How well do first-principles methods describe B1 YSb?

### Volume
| source | value | notes |
|---|---|---|
| BLYP | 31.4 Å³/atom | calculated |
| rVV10 | 30.46 Å³/atom | calculated |
| PBEsol | 28.62 Å³/atom | calculated |
| PET-OMAD-S (machine-learned potential) | 28.58 Å³/atom | calculated |
| r2SCAN | 29.93 Å³/atom | calculated |
| LDA | 27.81 Å³/atom | calculated |
| PET-OMat-S (machine-learned potential) | 29.91 Å³/atom | calculated |
| vdW-DF3-opt2 | 29.17 Å³/atom | calculated |
| r2SCAN0 | 29.8 Å³/atom | calculated |
| rev-vdW-DF2 | 29.15 Å³/atom | calculated |
| r2SCANh | 29.92 Å³/atom | calculated |
| PBE | 29.85 Å³/atom | calculated |
| HSE06 | 29.66 Å³/atom | calculated |
| LAK | 31.1 Å³/atom | calculated |
| experiment | 29.28 Å³/atom | diffraction |

### Cohesive energy
| source | value | notes |
|---|---|---|
| PBE | 4.62 eV/atom | calculated |
| the RPA on formation and cohesion (on r2SCAN's orbitals) | 4.87 eV/atom | calculated |
| the RPA on formation and cohesion (on PBE's orbitals) | 4.72 eV/atom | calculated |
| r2SCAN+rVV10 | 4.97 eV/atom | calculated |
| the RPA on formation and cohesion (on PBEsol's orbitals) | 4.7 eV/atom | calculated |
| r2SCAN | 4.73 eV/atom | calculated |
| experiment | 911 kJ/mol, or 4.72 eV per atom | heats of formation |

### Lattice constant a
| source | value | notes |
|---|---|---|
| r2SCAN | 6.21 Å | calculated |
| LDA | 6.06 Å | calculated |
| r2SCAN+rVV10 | 6.184 Å | calculated |
| vdW-DF3-opt2 | 6.157 Å | calculated |
| vdW-DF-cx | 6.134 Å | calculated |
| BEEF-vdW | 6.232 Å | calculated |
| PBEsol | 6.118 Å | calculated |
| RPBE | 6.263 Å | calculated |
| B3LYP | 6.278 Å | calculated |
| PBE | 6.205 Å | calculated |
| HSE06 | 6.192 Å | calculated |
| PBE0 | 6.194 Å | calculated |
| HSE06+D3 | 6.084 Å | calculated |
| PBE+D3 | 6.125 Å | calculated |
| experiment | 6.165 Å | NaCl type |

### Bulk modulus
| source | value | notes |
|---|---|---|
| PET-MAD, Reuss's bound at 300 K, on a structure that the potential relaxed and DFT didn't | 56.6 GPa | calculated |
| r2SCAN+rVV10, Reuss's bound at 300 K | 63.6 GPa | calculated |
| r2SCAN+rVV10 | 65.9 GPa | calculated |
| PET-OMAD-S (machine-learned potential) | 66.43 GPa | calculated |
| B3LYP | 59.3 GPa | calculated |
| r2SCAN | 64 GPa | calculated |
| PET-MAD-S 1.6 (machine-learned potential) | 58.55 GPa | calculated |
| PBE | 60.7 GPa | calculated |
| HSE06+D3 | 70.5 GPa | calculated |
| PBE0 | 64.3 GPa | calculated |
| LDA | 70.3 GPa | calculated |
| PBEsol | 65.49 GPa | calculated |
| SevenNet-l3i5 (machine-learned potential) | 61.03 GPa | calculated |
| HSE06 | 63.9 GPa | calculated |
| experiment | 58 GPa | synchrotron powder X-ray diffraction under pressure |

### Formation energy
| source | value | notes |
|---|---|---|
| HSE06 | -1.38 eV/atom | calculated |
| r2SCAN | -1.399 eV/atom | calculated |
| PBE0 | -1.396 eV/atom | calculated |
| r2SCAN+rVV10, corrected for spin-orbit coupling | -1.408 eV/atom | calculated |
| LDA | -1.245 eV/atom | calculated |
| vdW-DF2 | -1.149 eV/atom | calculated |
| BLYP | -1.2 eV/atom | calculated |
| r2SCAN+D3 | -1.414 eV/atom | calculated |
| vdW-DF3-opt2 | -1.226 eV/atom | calculated |
| PBEsol | -1.211 eV/atom | calculated |
| revPBE+D3 | -1.216 eV/atom | calculated |
| SCAN | -1.295 eV/atom | calculated |
| PBE | -1.182 eV/atom | calculated |
| optB88-vdW | -1.258 eV/atom | calculated |
| experiment | -53 kcal/mol, or -1.15 eV/atom | formation enthalpy, NaCl type |
| experiment | -249.3 kJ/mol, or -1.292 eV/atom | formation enthalpy, powder, high-temperature direct synthesis calorimetry |
| experiment | -50 kcal/mol, or -1.08 eV/atom | formation enthalpy, NaCl type |

### Melting point
| source | value | notes |
|---|---|---|
| PBEsol | 2201 K | calculated |
| experiment | 2310 °C, or 2583 K | cubic |
| experiment | 2580 K | NaCl type |

### Density
| source | value | notes |
|---|---|---|
| PBE | 5.86 g/cm³ | calculated |
| PBEsol | 6.11 g/cm³ | calculated |
| r2SCAN+rVV10 | 5.92 g/cm³ | calculated |
| r2SCAN | 5.84 g/cm³ | calculated |
| HSE06 | 5.89 g/cm³ | calculated |
| experiment | 5.97 g/cm³ | 298 K |